DFT results

Calculations on monoclinic ordered In0.6Al0.3Ga0.1P (No. 6) (-1.5% biaxial strain in the (100) plane) with PBEsol yield a calculated VBM–CBM gap of 1.03 eV.

With OFR2, we obtain for SnSb2Te4 (R-3m) (-1.5% uniaxial strain along [1-100]) a calculated VBM–CBM gap of 0.32 eV.

With PBEsol, we obtain for orthorhombic Au1 Cl1 I2 Rb4 (No. 74) a calculated VBM–CBM gap of 3.42 eV.

With DSH, we obtain for rhombohedral Hf1 Mg1 O6 Sc2 (No. 146) a calculated VBM–CBM gap of 7.74 eV.

Calculations on tetragonal ordered Hf3Zr0.5Ti0.5N (No. 139) with HSE06 yield a calculated VBM–CBM gap of 0.00 eV.

Experiment gives unstrained C (phase not stated) a band gap of 5.47 eV (indirect). Calculations on monoclinic C (No. 12) (+1% uniaxial strain along [100]) with DSH yield a calculated VBM–CBM gap of 5.28 eV.

With r2SCAN, we obtain for tetragonal S2 Si1 (No. 122) (at 6 GPa) a calculated VBM–CBM gap of 2.74 eV.

With PBEsol, we obtain for hexagonal Cd3 Ga3 Pd1 Sn2 (No. 189) (on the lattice of Mg3PdGa3Sn2) a calculated VBM–CBM gap of 0.00 eV.

With GW (G0W0 from HSE06), we obtain for SeF6 (Im-3m) (at 6 GPa) a calculated VBM–CBM gap of 10.61 eV.

Measurements on C4H10N2O4 (P212121) find an optical gap of 5.1 eV (single crystal, UV-vis absorbance and diffuse reflectance edge). With r2SCAN+D3(BJ), we obtain for C4H10N2O4 (P212121) a calculated VBM–CBM gap of 5.28 eV.

Calculations on orthorhombic Cl3 Co1 Li1 (No. 36) with PBEsol+DMFT yield a calculated VBM–CBM gap of 4.79 eV.

With DD-RSH-CAM, we obtain for rhombohedral Br6 Pt1 Sr1 (No. 166) a calculated VBM–CBM gap of 2.44 eV.

Calculations on orthorhombic Co3 Fe3 Mn1 (No. 42) (+1.2% uniaxial strain along [010]) with PBEsol yield a calculated VBM–CBM gap of 0.00 eV.

With HSE06, we obtain for monoclinic ordered In0.2Ga0.2Al0.6Sb (No. 8) (+1.6% biaxial strain in the (001) plane) a calculated VBM–CBM gap of 1.17 eV.

Calculations on tetragonal Cl1 Gd1 La2 O4 (No. 123) with PBEsol yield a calculated VBM–CBM gap of 2.12 eV.

Measurements on unstrained Ga1 In1 O4 Zn1 (R-3m) find a band gap of 3.27 eV (powder, optical gap). Calculations on rhombohedral Ga1 In1 O4 Zn1 (No. 160) (+3% shear strain between [11-20] and [1-100]) with MGGAC yield a calculated VBM–CBM gap of 1.93 eV.

Experiment gives Ag1 C1 N1 S1 (C2/c) a band gap of 3.4 eV (powder, nanostructure, diffuse reflectance). With HSE06, we obtain for monoclinic Ag1 C1 N1 S1 (No. 15) (-3% uniaxial strain along [100]) a calculated VBM–CBM gap of 3.54 eV.

With HSE06@PBE, we obtain for cubic K2TeCl6 (Fm-3m) a calculated VBM–CBM gap of 3.21 eV.

With r2SCAN, we obtain for orthorhombic Ag1 Ni1 Pd4 Sn2 (No. 38) a calculated VBM–CBM gap of 0.00 eV.

With rev-vdW-DF2, we obtain for α-CO (No. 198) (-3.6% uniaxial strain along [001], other dimensions held) a calculated VBM–CBM gap of 5.71 eV.

Calculations on rhombohedral ordered AlP0.2As0.8 (No. 166) (+2.4% uniaxial strain along [0001]) with HSE06 yield a calculated VBM–CBM gap of 0.00 eV.

Calculations on tetragonal As1 Cu1 Np1 O1 (No. 129) with HSE06 yield a calculated VBM–CBM gap of 0.00 eV.

With HSEsol, we obtain for AgRh2CoAl4 (R-3m) a calculated VBM–CBM gap of 0.00 eV.

With r2SCAN, we obtain for NbMn8Fe3 (P3m1) (on the lattice of NbMn8Ru3) (remark: doubtful) a calculated VBM–CBM gap of 0.00 eV.

Calculations on monoclinic Pb6 Se5 (No. 12) with PBEsol yield a calculated VBM–CBM gap of 0.00 eV.

With vdW-DF-cx, we obtain for trigonal Al2 Mg1 O6 Sn1 (No. 164) (remark: doubtful: the gap is so narrow that the bands may be crossed or inverted) a calculated VBM–CBM gap of 0.05 eV.

Calculations on orthorhombic La4 N4 Ni1 Pd1 (No. 65) with PBEsol yield a calculated VBM–CBM gap of 0.00 eV.

Experimentally, unstrained Si3 U1 (cubic, Pm-3m) has a band gap of 0 eV (metallic, no gap). Calculations on cubic Si3 U1 (No. 221) (+1.5% biaxial strain in the (001) plane, other dimensions held) with HSE06 yield a calculated VBM–CBM gap of 0.00 eV.

Calculations on Mn6NiBi2 (P-62m) (-3% biaxial strain in the (10-10) plane, other dimensions held) with HSE06 yield a calculated VBM–CBM gap of 0.00 eV.

Calculations on rhombohedral ordered SnS0.5Se0.5 (No. 160) (on the lattice of Ge2SSe) with HSE06 yield a calculated VBM–CBM gap of 0.00 eV.

Calculations on rhombohedral ordered Cd0.6Zn0.4S0.2Te0.8 (No. 160) with HISS yield a calculated VBM–CBM gap of 1.32 eV.

Calculations on hexagonal Ba3 C3 N3 Rh1 (No. 176) (at 8 GPa) with HSE06 yield a calculated VBM–CBM gap of 1.07 eV.